DFT results

Within PET-OMat-S (machine-learned potential), MgZnSSe (space group P3m1) (under biaxial strain of +3% in the (0001) plane) is found to have a volume per atom of 24.3 A^3/atom. Within PBEsol, Cd₇HgSe₈ (space group Cm) is found to have a volume per atom of 28.4 A^3/atom. Within PET-OMat-S (machine-learned potential), Cr₅FeSe₃Te₃ (space group P3m1) is found to have a volume per atom of 20.8 A^3/atom. EuGe2-type barium disilicide (under biaxial strain of -4.5% in the (0001) plane) was studied in PW91, where its volume per atom equals 24.6 A^3/atom. In the lab, unstrained BaSi2 (P-3m1) shows a volume of 25.20 Å³/atom (diffraction). GaAlPSb (space group R3m) was studied in r²SCAN (remark: without LO-TO splitting), where its highest Γ-point phonon frequency equals 379 1/cm. Within HSE06@PBE, MgZn3O4 (space group Pmm2) (at 20 GPa) is found to have a calculated minimum direct energy gap of 3.363 eV. Experimentally, Mg0.25Zn0.75O (alloy, wurtzite, P63mc) has a band gap of 3.8 eV (film, 300 K, optical absorption). HfWTi₂O₈ (space group Cm) (under uniaxial strain of +4.5% in the [010] direction) was studied in LAK, where its density of states within about 0.4 eV of the Fermi energy equals 0.280 states/eV per atom. Ba3HfTi2O9 (space group Amm2) was studied in PBE, where its calculated minimum direct energy gap equals 2.911 eV.